DFT results

K3SiTe3 (C2/m) / HSE06 / calculated band gap E_g 2.6 eV
RuMo17N36 (Cm), (10-1) surface / r²SCAN (remark: may be polar) / γ_surf 2.1 J/m^2
Mn23GeF48 (P1) / r2SCAN+U / mass density 3.99 g/cm³ / energy relative to competing phases 14 meV per atom
Nb6GaSn (Pm-3), (100) surface / r²SCAN / γ_surf 2.1 J/m^2
beta-HfMo2O8 (C2/c) / DD-r2SCANH with spin-orbit coupling / calculated band gap E_g 5.2 eV
HfVAs(001) surface (I4/mmm) / r²SCAN / work function φ 2.8 eV
SrZn2O3 (Immm) / r²SCAN / formation energy from the elements -2.1 eV per atom
Li2BaTe2(01-13) surface (P-3m1) / r²SCAN / γ_surf 0.3 J/m^2
Y6TeO12(0001) surface (R-3), atoms: as cut / r2SCAN+rVV10 / semilocal ionization energy 6.83 eV / CBM depth below vacuum (semi-local functional) 3.16 eV
BaCo2In9 (P6/mmm) / r2SCAN+rVV10 / formation energy from the elements -0.2 eV per atom
VCoGe (Pnma) / r²SCAN / magnetic moment per atom 0.0 μB/atom
NaSr15Co8Nb8O48(110) surface (F-43m), without spin polarization / r2SCAN+U / γ_surf 1.8 J/m^2
yttrium thiophosphate (YPS4) (P-1) / rev-vdW-DF2 / mass density 2.93 g/cm³ / energy relative to competing phases 13 meV per atom
Dy2ScNbO7 (Imma) / r²SCAN / mass density 6.93 g/cm³ / energy relative to competing phases 49 meV per atom
La3PI3(110) surface (I4132) / the study of a molecule's splitting in DFT (r2SCAN, on a path from the gas that only a learned potential relaxed) (remark: on the LaI side of (110)) / r2SCAN activation energy for H2 dissociation from the gas phase 0 eV
Mg3FeO4(1-13) surface (C2/m) / r2SCAN+U+rVV10 / γ_surf 1.2 J/m^2
M'-yttrium tantalate / HSE06 / calculated band gap E_g 5.7 eV [measured: optical gap = 5.1 eV (at an unstated temperature, from absorption and luminescence, on a powder)]
tetraphosphorus tetrasulfide (P4S4) (P21/c), (11-1) surface / r2SCAN+rVV10 / γ_surf 0.2 J/m^2
titanium mononitride (TiN), (100) surface / r²SCAN (remark: on (100), next to N and Ti) / r2SCAN activation energy for H2 dissociation from the gas phase 0.81 eV / DFT-r2SCAN reaction barrier for H2 dissociation from the adsorbed molecular precursor 0.90 eV / H2 dissociation TS energy (r2SCAN) 0.81 eV / DFT-r2SCAN energy of side-by-side H2 dissociation products 0.74 eV
MgCu4In(111) surface (F-43m) / PBEsol / γ_surf 1.4 J/m^2
V3Pd (Fm-3m) / r²SCAN / mass density 7.70 g/cm³ / energy relative to competing phases 145 meV per atom / cohesive energy of the solid 4.55 eV per atom / electronic density of states at the Fermi level N(E_F) 1.36 per eV per atom
AgMgInSe3 (Cm), (001) surface / r2SCAN+rVV10 / γ_surf 0.6 J/m^2
Ca2Au6Sb (P-3m1) / r²SCAN / mass density 11.71 g/cm³ / energy relative to competing phases 43 meV per atom / cohesive energy of the solid 3.59 eV per atom / electronic density of states at the Fermi level N(E_F) 0.32 per eV per atom
ordered Hf0.5Zr2.5Si2(211) surface (P4/m) / r²SCAN (remark: on (211), with the saddle 1.17 eV below the gas) / r2SCAN activation energy for H2O dissociation from the gas phase 0.00 eV